DFT results

With HSE06, we obtain for Ag2ZrCl6 in #148 a mean atomic volume of 26.8 Å3/atom.
Calculations on Na6AsBi in #187 with PBEsol yield a mean atomic volume of 27.7 Å3/atom.
With Stillinger-Weber (force field), we obtain for Cd3Zn2Te5 in Cm a mean atomic volume of 31.6 Å3/atom.
With SevenNet-0 (machine-learned potential), we obtain for ZrAu2Ga in #225 a mean atomic volume of 18.7 Å3/atom.
Calculations on Hf3TiIn2Al2 in #107 with r2SCAN+rVV10+SOC yield a mean atomic volume of 19.1 Å3/atom.
Calculations on TaVSe5 in #31 with r2SCAN+D3(BJ) yield a mean atomic volume of 30.2 Å3/atom.
Calculations on Zr4InC2S in #187 with SevenNet-0 (machine-learned potential) yield a mean atomic volume of 17.1 Å3/atom.
Calculations on MgZrNi2Bi2 in #122 with HSE06 yield a mean atomic volume of 19.8 Å3/atom.
Calculations on Ti4NiPt3Ge4 in #215 with SevenNet-0 (machine-learned potential) yield a mean atomic volume of 17.3 Å3/atom.
With r²SCAN, we obtain for SrMnZrN3 in #11 (remark: doubtful) a mean atomic volume of 14.9 Å3/atom.
With r2SCAN+SOC, we obtain for YLuCu2C2 in #69 a mean atomic volume of 15.3 Å3/atom.
Calculations on ordered Sn0.5Ge0.5N in #46 with PET-OMat-S (machine-learned potential) yield a mean atomic volume of 14.4 Å3/atom.
With MACE-MPA-0 (machine-learned potential), we obtain for La4Pd2Ag5 in #10 a mean atomic volume of 25.4 Å3/atom.
Calculations on La2Ta4SiGe3C2 in I4mm with PBEsol yield a mean atomic volume of 17.7 Å3/atom.
Calculations on Zr4Ru in #87 with PBEsol yield a mean atomic volume of 19.9 Å3/atom.
With r²SCAN, we obtain for GdVO4 in I41/a a mean atomic volume of 12.2 Å3/atom. As measured, GdVO4 (I41/amd) has a volume of 13.86 Å³/atom (293 K, diffraction).